cadmium hafnium nitride CdHfN₂ [R3̄m, rhombohedral]; AM05; atomic volume 12.4 Å^3/atom
AlNaSe₂S [Cm, monoclinic]; PET-OMAD-S (machine-learned potential); minimum optical phonon frequency ω_min at the Γ point (imaginary modes negative) -173.5 cm⁻¹
chalcostibite CuSbS2 [Pnma], +1.5% uniaxial strain along [100]; DFT (r2SCAN); calculated lowest direct band-gap energy E_dir 0.988 eV [expt.: unstrained CuSbS2 (Pnma): smallest direct gap = 1.45 eV (powder, diffuse reflectance)]
La4CuIn [P4/mmm]; hybrid DFT (HSE06) (remark: doubtful: it relaxed to a cell whose proportions differ from the given one's by over 8%; without LO-TO splitting); highest optical phonon frequency at Γ 114 cm⁻¹
AgAlSiSe4 [I-4]; DFT (r2SCAN); directionally averaged hole effective mass (harmonic mean) 0.921 m_0; Γ-point frequency of the computational cell's topmost phonon branch 414.8 cm⁻¹
Eu₂O₂Se [P3̄m1, trigonal], -3% strain applied along the [112̄0] axis; hybrid DFT (HSE06); atomic volume 18.0 Å^3/atom
Rh2AgZn3 [P4/mmm]; SevenNet-l3i5 (machine-learned potential); minimum optical phonon frequency ω_min at the Γ point (imaginary modes negative) 73.71 cm⁻¹
Ni₂GeO₄ (nickel orthogermanate) [Fd3̄m, cubic], (001) biaxial strain, ε = +1%; hybrid DFT (HSE06) (remark: without LO-TO splitting); highest optical phonon frequency at Γ 761 cm⁻¹
Hf-Au-Cu compound Hf₃AuCu₂ [P4/mmm, tetragonal]; DFT (PBEsol); atomic volume 17.2 Å^3/atom
lanthanum copper indium oxide LaCu₂InO₄ [P3̄m1, trigonal], (0001) biaxial strain, ε = -1.5%; DFT (r2SCAN) (remark: without LO-TO splitting); highest optical phonon frequency at Γ 711 cm⁻¹
Cu2ZnCdV2O8 [C2/m], +4.5% biaxial strain in the (001) plane; PET-OMat-S (machine-learned potential); atomic volume 13.0 Å^3/atom
Zn₂HgSeTe₂ [Imm2, orthorhombic]; DFT (r2SCAN); theoretical density 6.426 g/cm³; mean nearest-neighbour distance 2.557 Å; unit cell dimension a 4.335 Å; b 12.91 Å; unit-cell edge length c 6.145 Å; mean bond length between the Hg site and its 4 nearest neighbours 2.764 Å
gold cobalt selenide AuCoSe₂ [P6₃/mmc, hexagonal], with the lattice vectors of AuCoS₂; BLYP+U; density of states N(E) averaged over approximately E_F ± 0.2 eV 0.124 states/eV per atom
Hf3TiRh4As4 [P-43m]; SOGGA11 (remark: doubtful); static relative permittivity 24.2
In₂Bi₂S₅O [P1, triclinic], (010) biaxial strain, ε = -1.5%; DFT (PBEsol) (remark: without LO-TO splitting); highest optical phonon frequency at Γ 467 cm⁻¹
Al₂In₃AsSb₄ [R3m, rhombohedral], 1 GPa; DFT (PBEsol) (remark: without LO-TO splitting); highest optical phonon frequency at Γ 351 cm⁻¹